First-principles data

With optB88-vdW, we obtain for 1T-HfS2 (1 GPa) a calculated E_gap of 0.92 eV. Experimentally, HfS2 (1T, CdI2-type, P-3m1) at ambient pressure has a band gap of 1.99 eV (300 K, optical absorption).

With PBEsol, we obtain for rhombohedral ordered Sn0.2Si0.3Ge0.5 (R3m) (shear strain of +2.25% between the [0001] and [1-100] directions) an E(ε) − E(0) of 1.429 meV atom⁻¹ and a shear stress σs of 0.843 GPa.

With BEEF-vdW, we obtain for tetragonal MoCuNi2 (I-4m2) a calculated E_gap of 0.00 eV.

Calculations on monoclinic CuNiGe3O8 (Cm) (-2.25% (100) biaxial strain, out-of-plane dimension fixed) with HISS yield a calculated E_gap of 4.76 eV.

With PBEsol, we obtain for Ti2Co2Ag (Immm) a lowest zone-centre optic mode frequency (negative when imaginary) of 86.91 cm⁻¹.

With r²SCAN, we obtain for ZB GaAs (+4.5% axial strain in the [001] direction) a mean atomic volume of 23.2 Å³/atom. As measured, unstrained GaAs (F-43m) has a volume of 22.59 Å³/atom (diffraction).

With OFR2, we obtain for orthorhombic ordered Hf0.25Zr0.75Pd2 (Immm) a D(E) averaged from about 0.4 eV below to about 0.4 eV above EF of 0.543 states/eV per atom.

With HSE12, we obtain for delafossite AgAlO2 (R-3m) (3 GPa) a calculated E_gap of 3.37 eV. In the lab, AgAlO2 (R-3m) at ambient pressure shows an optical gap of 3.6 eV (powder, diffuse reflectance).